First-principles data

| compound | symmetry | case | functional | remark | result | measured |
|---|---|---|---|---|---|---|
| HfMnRu₂ | P4/mmm | on the lattice of NbMnRu2 | optB86b-vdW | - | calculated band-gap energy 0.00 eV | - |
| Mo₄Rh₃Pt | Cmm2 | - | DFT (PBEsol) | - | volume 14.4 Å³/atom | - |
| Sn₂HfSiO₈ | Imm2 | - | DFT (r2SCAN) | - | calculated minimum direct energy gap 2.841 eV | - |
| YAuGa | P6₃mc | on the lattice of YAuSi | DFT-LDA | doubtful: it relaxed to a cell whose proportions differ from the given one's by over 8% | N(E) within ~0.2 eV of EF 0.761 states/eV per atom | - |
| MgCuP | F-43m | - | PBEsol+D3(BJ) | - | E_form -0.37 eV per atom | - |
| Y₃Lu₃Ru₄In₂ | I4/mmm | - | SOGGA | - | N(E) within ~0.4 eV of EF 0.524 states/eV per atom | - |
| Ni₃In₂Se₂ shandite | - | -1.5% biaxial strain in the (11-20) plane | hybrid DFT (HSE06) | - | calculated band-gap energy 0.00 eV | - |
| InCoCu₂Sn₈ | I4/mmm | - | HSE12s | - | calculated band-gap energy 0.00 eV | - |
| Cu₄Ag₄Ge | I4/mmm | - | DFT (PBEsol) | - | transverse wave speed cT in a polycrystalline solid 1.736 km/s; Debye temperature from elastic constants 240.4 K | - |
| TiSiO4 | F-43m | - | WC | doubtful | directional harmonic mean hole mass ⟨1/mh*⟩⁻¹ 1.648 mₑ | - |
| Ta₂Ru₂RhCo₃ | C2/m | - | PET-OMat-S (machine-learned potential) | - | volume 13.6 Å³/atom | - |
| Ti3Mo4 | R-3m | - | DFT (r2SCAN) | - | ab-plane electron-phonon resistivity at 300 K 46.44 uOhm cm; c-axis resistivity due to electron-phonon scattering at 300 K 38.12 uOhm cm; electron-phonon coupling constant λ 0.863; mean free path of electrons at 300 K 2.290 nm | - |
| Al6BSb7 | R3m | - | PET-OMat-S (machine-learned potential) | - | volume 28.6 Å³/atom | - |
| wurtzite ZnS | P6₃mc | +6.75% shear strain between [1-100] and [0001] | PET-OMat-S+D3(BJ) (machine-learned potential) | without LO-TO splitting | highest-frequency Γ mode without LO–TO splitting 341 cm-1 | unstrained ZnS (F-43m): highest zone-centre phonon = 277 cm⁻¹ (Raman scattering at room temperature) |
| Sn₄Ge₇Pb | P3m1 | - | DFT (PBEsol) | - | N(E) within ~0.4 eV of EF 0.178 states/eV per atom; arithmetic mean of the Voigt and Reuss shear moduli 26.23 GPa; Young's modulus (Voigt–Reuss–Hill average) 67.22 GPa; C11 85.11 GPa; C12 38.07 GPa; C13 26.48 GPa | - |
| La₂PtAu | R-3m | - | WC | - | lowest Γ-point phonon frequency excluding acoustic modes (imaginary reported as negative) 78.65 cm-1 | - |
| WGe₅C₆ | C222 | at 12 GPa | v2-sregTM | - | N(E) within ~0.4 eV of EF 0.332 states/eV per atom | - |
| MgHg₂Te₃ | P3m1 | - | GAM | - | arithmetic mean of the Voigt and Reuss shear moduli 11.79 GPa; Young's modulus (Voigt–Reuss–Hill average) 30.95 GPa; C11 46.89 GPa; C12 20.05 GPa; C13 16.15 GPa; C33 48.85 GPa | - |
| SrCu | R-3m | - | MN12-L | - | N(E) within ~0.2 eV of EF 0.636 states/eV per atom; average electron speed at the Fermi level 4.285 10⁵ m/s | - |
| CdZn₆S₇ | R3m | +5.4% shear strain between [11-20] and [0001] | Stillinger-Weber (force field) | without LO-TO splitting | highest-frequency Γ mode without LO–TO splitting 469 cm-1 | - |
| In2Ga2BNP4 | Cm | - | BLYP | - | calculated band-gap energy 0.17 eV | - |
| 3R-MoSe₂ | R3m | - | hybrid DFT (HSE06) | - | calculated band-gap energy 1.43 eV | MoSe2 (R3m): optical gap = 1.54 eV (nanostructure, 1 layer, photoluminescence) |
| NaCdIrH₆ | F-43m | - | hybrid DFT (HSE06) | - | calculated minimum direct energy gap 5.148 eV | - |
| KRb₄CuO₂Se | P4/mmm | - | DFT (r2SCAN) | - | lowest Γ-point phonon frequency excluding acoustic modes (imaginary reported as negative) 32.75 cm-1 | - |